LaPt2Si2 (P4/nmm): theory against experiment

### Lattice constant a
| source | value | notes |
|---|---|---|
| r²SCAN | 4.299 Å | calculated |
| GGA-PBEsol | 4.266 Å | calculated |
| GGA-PBE | 4.323 Å | calculated |
| lab | 4.282 Å | CaBe2Ge2-type tetragonal, powder X-ray diffraction |

### Lattice constant c
| source | value | notes |
|---|---|---|
| GGA-PBEsol | 9.832 Å | calculated |
| GGA-PBE | 9.895 Å | calculated |
| r²SCAN | 9.892 Å | calculated |
| lab | 9.827 Å | CaBe2Ge2-type tetragonal, powder X-ray diffraction |
| lab | 9.836 Å | polycrystal, 295 K, powder X-ray diffraction |

### Band gap
| source | value | notes |
|---|---|---|
| r2SCAN+rVV10 | 0.00 eV | calculated |
| r2SCAN+SOC | 0.00 eV | calculated |
| optB88-vdW+U | 0.00 eV | calculated |
| r²SCAN | 0.00 eV | calculated |
| WC | 0.00 eV | calculated |
| GGA-PBE | 0.00 eV | calculated |
| GGA-PBEsol | 0.00 eV | calculated |
| lab | 0 eV | CaBe2Ge2 type, a metal, no gap |